First-principles data

Q: What does GFN1-xTB (tight binding) give for ordered Al0.5Ga0.5P (space group P3m1)?
A: The volume is 21.9 Å³/atom.

Q: What does r2SCAN give for a sheet of BiSbS3 (-1.6% biaxial strain in its plane) (remark: doubtful)?
A: The electron affinity is 5.05 eV.

Task: estimate the r2SCAN result for BaY2MnO5 (space group Immm).
Answer: magnetic moment 0.52 μB/atom

Q: What does EAM (force field) give for γ-titanium aluminide?
A: The volume is 17.4 Å³/atom.

Q: What does LDA give for InGaPSb (space group Pmm2) (-2.4% biaxial strain in the (001) plane)?
A: The lowest optical phonon at the zone centre (negative if imaginary) is 45.71 cm⁻¹.

Q: What does LAK give for tetragonal LaOCl (space group P4/nmm) (+3% biaxial strain in the (100) plane)?
A: The volume is 20.9 Å³/atom.
In experiments on unstrained LaOCl (P4/nmm), the volume is 19.47 Å³/atom (293 K, diffraction).

Task: estimate the PBE result for marcasite iron(II) disulfide (remark: without LO-TO splitting).
Answer: highest zone-center phonon 454 cm-1
As measured, it has a highest zone-centre phonon of 455 cm⁻¹ (Raman scattering).

Task: estimate the PET-OMat-S+D3(BJ) (machine-learned potential) result for ordered MoS0.25Se1.75 (space group Cm) (under uniaxial strain of -1.6% in the [010] direction).
Answer: energy relative to the unstrained cell 2.572 meV/atom and uniaxial stress, positive in tension -2.718 GPa